Sc2Se2Te [Immm, orthorhombic] by PBEsol -> CBM effective mass 0.41 m_0
10H-zinc sulphide by r2SCAN -> CBM effective mass 0.20 m_0 [measured: ZnS (F-43m): electron mass = 0.2 m_e (infrared cyclotron resonance in pulsed fields)]
alpha-silicon nitride, +5.4% shear, axes [0001] and [11-20] by r2SCAN -> CBM effective mass 0.65 m_0 [measured: Si3N4 (amorphous): electron mass = 0.5 m_e (film, approximate value)]
ZnN6 [C2, monoclinic], biaxially strained by +1.6% in the (010) plane by HSE06 (remark: doubtful) -> CBM effective mass 1.44 m_0
SnBr2 [Pnma], +3% uniaxial strain along [001] by rSCAN -> CBM effective mass 0.85 m_0
scheelite-type barium molybdate, uniaxial strain ε = +1.5% along [100] by PBEsol (remark: doubtful) -> CBM effective mass 2.36 m_0
C10H8I2F2N2Pt [P-1, triclinic], at a pressure of 0.5 GPa by r2SCAN+rVV10 (remark: doubtful) -> CBM effective mass 2.02 m_0
C6H20Cl2N2O10 [C2/c, monoclinic], at a pressure of 3 GPa by rVV10 -> CBM effective mass 1.34 m_0
NaAlO2 (sodium aluminate) [P6_3/mmc, hexagonal], using the AgAlO2 cell parameters by MS2 -> CBM effective mass 0.37 m_0
AuCd2AlTe4 [I-42m] by HSE06 -> CBM effective mass 0.09 m_0
RbPbI3 (rubidium lead iodide) [R-3c, rhombohedral] by HSE06 (remark: doubtful: the result may have an error that comes from the set-up or the analysis) -> CBM effective mass 0.28 m_0
Zn2P2O7 (zinc pyrophosphate) [P2_1/c, monoclinic] by PBEsol -> CBM effective mass 0.42 m_0
ordered Na0.5Li0.5VS2 [P-3m1, trigonal], using the NaLiTa2S4 cell parameters by PBEsol (remark: doubtful: the gap is so narrow that the bands may be inverted) -> CBM effective mass 0.88 m_0
ordered Hg0.25Zn0.75S [P3m1, trigonal], biaxially strained by -1% in the (0001) plane by HSE06 -> CBM effective mass 0.18 m_0
ordered AlTa0.5Nb0.5O4 [Pnc2, orthorhombic], at a pressure of 12 GPa by TPSS (remark: doubtful) -> CBM effective mass 0.99 m_0
InSH [Pm, monoclinic], +2% [001] uniaxial strain, lateral dimensions fixed by LDA -> CBM effective mass 0.28 m_0
CaTe2O5 [C2/c] by MS1 -> CBM effective mass 0.92 m_0
Ti2SnSiO8 [Imm2] by PBEsol -> CBM effective mass 1.38 m_0
Br3F [Cmc21] by rev-vdW-DF2 -> CBM effective mass 0.57 m_0
La2SiO5 (lanthanum oxyorthosilicate) [C2/c, monoclinic] by HSE12s -> CBM effective mass 0.68 m_0
InMoO4 [P-3m1, trigonal] by PBEsol -> CBM effective mass 2.61 m_0
C2ClNO [P-1, triclinic], at a pressure of 1.5 GPa by MGGAC -> CBM effective mass 3.26 m_0
C26H8Br2F14N2O4 [P-1, triclinic] by HISS+SOC (remark: doubtful) -> CBM effective mass 3.34 m_0
Bi2Si2O7 [C2/m], +0.5% biaxial strain in the (001) plane by HSE06 -> CBM effective mass 0.74 m_0